Computed values

With GGA-PBE, we obtain for ZrTi2NiSi4 (space group Pm) (+1.5% shear strain between [100] and [010]) a calculated band gap of 0.0 eV. Calculations on rock-salt AgCl (space group Fm-3m) with WC yield a calculated band gap of 0.7 eV. When it is measured, the band gap is 3.25 eV. Calculations on ordered In0.5Al0.5N (space group P3m1) (-1% biaxial strain in the (0001) plane) with GGA-PBE yield a calculated band gap of 0.2 eV. Experiment gives In0.5Al0.5N (alloy, wurtzite, P63mc) an optical gap of 2.56 eV (film, sputtered on sapphire, degenerate n-type 10^20-10^21 cm-3, Burstein-Moss shifted). With GW (G0W0 from PBE), we obtain for TiSiO4 (titanium orthosilicate) (space group Cmmm) a calculated band gap of 2.7 eV. Calculations on a nanosheet of SnReS2Se2 with optB86b-vdW yield a calculated band gap of 0.0 eV. With PBE0@PBE, we obtain for ordered In0.75Ga0.25P (space group P-43m) (-1.2% uniaxial strain along [110]) a calculated band gap of 2.3 eV. Experiment gives In0.75Ga0.25P (P63mc) a band gap of 1.6 eV (nanostructure, 10 K, photoluminescence assigned to band-to-band emission). With GGA-PBEsol, we obtain for WReS2Se2 (space group Pm) a calculated band gap of 0.0 eV. With HSE, we obtain for SrIn2As2 (space group P63/mmc) (-3.6% uniaxial strain along [11-20]) a calculated band gap of 0.5 eV.